When Nb4Sr5O15 (P-3c1) is measured, the band gap is 4.04 eV (powder, diffuse reflectance onset). When Nb4Sr5O15 (space group P-3c1) is calculated with revPBE, the calculated band-gap energy is 2.94 eV.

Experiment gives AlP (F-43m) a band gap of 2.42 eV (298 K). When cubic AlP is calculated with HSEsol, the calculated band-gap energy is 2.17 eV.

As measured, LaPO4 (P21/c) has an optical gap of 8.0 eV (host exciton creation energy near 10 K). We ran DD-r2SCANH with spin-orbit coupling on LaPO4 (space group P2_1/c) (r²SCAN-relaxed geometry) and found that its calculated band-gap energy is 9.20 eV.

As measured, Sm2O3 (B-form, C2/m) has an optical gap of 5.04 eV (film, 298 K, UV absorption edge). We ran r2SCAN+D4 on Sm2O3 (space group C2/m) (remark: 4f levels left out) and found that its calculated band-gap energy is 4.30 eV.